First-principles data

[r2SCAN] cadmium sulphate (CdSO4) (Cmcm): theoretical band gap = 4.0 eV
[r2SCAN] UReO6 (Pnma): theoretical band gap = 1.1 eV
[HSE06] PbGe13O28 (Cmmm): theoretical band gap = 3.0 eV
[r2SCAN] bismuth orthoborate (BiBO3) (R-3c): theoretical band gap = 3.0 eV
[r2SCAN] lithium potassium tungstate (KLiWO4) (P6_3): theoretical band gap = 5.2 eV
[r²SCAN+rVV10] LaTiSbO6 (P312): theoretical band gap = 3.5 eV
[r2SCAN] Ca3Zr2Nb2N8 (C2): theoretical band gap = 1.6 eV
[HSE06] Cu2Mg3S4 (R-3m): theoretical band gap = 2.8 eV
[HSE06] BaSiN2 (Cmce): theoretical band gap = 4.1 eV; vs lab value: band gap = 4.1 eV (powder, diffuse reflectance)
[HSE06] lithium hexafluorogermanate (Li2GeF6) (P-31m): theoretical band gap = 9.0 eV
[HSE06] tetragonal yttrium oxyfluoride (P4/nmm): theoretical band gap = 6.6 eV; vs lab value: YOF (R-3m): band gap = 7.2 eV (powder)
[HSE06] YTeBr (Pmmn): theoretical band gap = 1.9 eV
[HSE06] LuSI (R-3m): theoretical band gap = 3.3 eV
[HSE06] Ruddlesden-Popper barium orthostannate (I4/mmm): theoretical band gap = 4.4 eV
[DD-r²SCANH] Pr4O4Se3 (Amm2) (remark: 4f levels left out): theoretical band gap = 2.6 eV; vs lab value: optical gap = 1.9 eV (roughly, at an unstated temperature, by diffuse reflectance)
[r2SCAN] sodium indate (NaInO2) (I4_1/amd): theoretical band gap = 2.3 eV; vs lab value: NaInO2 (rhombohedral delafossite, R-3m): band gap = 3.9 eV (powder, diffuse reflectance spectroscopy)
[r²SCAN+rVV10] ferroelectric lithium tantalate (R3c): theoretical band gap = 4.4 eV; vs lab value: band gap = 4.53 eV (powder, diffuse reflectance)
[r2SCAN] rock-salt strontia: theoretical band gap = 3.8 eV; vs lab value: band gap = 5.7 eV
[HSE06] Sr3Ge2O7 (I4/mmm): theoretical band gap = 3.4 eV
[HSE06] BaAgScTe3 (Cmcm): theoretical band gap = 1.0 eV
[HSE06] NaLiTiF6 (P312): theoretical band gap = 7.3 eV
[r2SCAN] Cs3Cu8Se6 (C2/m): theoretical band gap = 0.0 eV
[r²SCANh] Tl2Re3Se6 (C2/c): theoretical band gap = 1.7 eV
[HSE06] LaBS3 (Pna2_1): theoretical band gap = 3.5 eV; vs lab value: band gap = 2.9 eV (powder, diffuse reflectance)